Computed values

r²SCAN+rVV10 predicts that GaCo₄Y₄ (space group No. 12) has a bulk modulus of 83 GPa.

r²SCAN gives AlVMn₂ (space group No. 225) a net magnetic moment of 1.0 μB per atom. Experimentally, AlVMn2 (Fm-3m) has a saturation moment per atom of 0.485 μB (full Heusler, 5 K, magnetisation).